| Compound | Symmetry | Case | Theory | Result | experiment |
|---|---|---|---|---|---|
| TaVN2 | Imm2, orthorhombic | (100) facet, film 8.5 angstroms in thickness | r2SCAN+rVV10 | calculated band gap 0.00 eV | - |
| CdI2-type HfSe2 | - | isolated sheet, 4-layer | rev-vdW-DF2 | calculated smallest direct gap 1.339 eV | bulk HfSe2 (1T, P-3m1): smallest direct gap 2.02 eV (reflectivity) |
| rock-salt TiN | Fm-3m, cubic | (001) facet, film 10.5 angstroms in thickness | PBE | work function 2.65 eV | TiN (Fm-3m): work function 4.5 eV (approximate value) |
| YSc2InN4 | C2/m, monoclinic | neutral missing nitrogen atom (next to 2 In, 3 Sc and 1 Y), periodic cell with 32 atoms | PBE | calculated widest gap near the Fermi level 0.549 eV; calculated gap between filled and empty levels 0.000 eV | - |